Calculated properties

Mo2V2S7Se (space group Pm) by PBE+D3(BJ) → cell volume per atom 17 Å³ per atom
spinel Sn3N4 (space group Fd-3m, no. 227) by WC → cell volume per atom 13 Å³ per atom
Ag5Pt3 (space group Pm, no. 6) by DFT (PBE) → cell volume per atom 17 Å³ per atom
cubic CaTiO3 (space group Pm-3m) by rigid-ion Morse (force field) → cell volume per atom 11 Å³ per atom; vs expt.: CaTiO3 (Pnma): volume = 11.18 Å³/atom (298 K, diffraction)
V2NbHfO8 (space group P2/m, no. 10), +1.5% biaxial strain in the (001) plane by DFT-LDA → cell volume per atom 11 Å³ per atom
VCsO2 (space group P4/mmm, no. 123) by MACE-MPA-0 (machine-learned potential) (remark: not the ground state) → cell volume per atom 19 Å³ per atom
Sn4Ge3Pb3 (space group Imm2, no. 44) by DFT (PBEsol) → cell volume per atom 34 Å³ per atom
stannite-type SnCdCu2Te4, at 1 GPa by PET-MAD-S 1.6 (machine-learned potential) → cell volume per atom 30 Å³ per atom
GeSe2 (space group Ibam, no. 72) by r²SCAN+rVV10 → cell volume per atom 29 Å³ per atom
K5AgSe3 (space group P-62m) by PET-OMat-S (machine-learned potential) → cell volume per atom 38 Å³ per atom
TaZrC2 (space group R-3m, no. 166) by r2SCAN meta-GGA → cell volume per atom 12 Å³ per atom
Y3Sc4N7 (space group R3m) by MACE-MPA-0+D3(BJ) (machine-learned potential) → cell volume per atom 13 Å³ per atom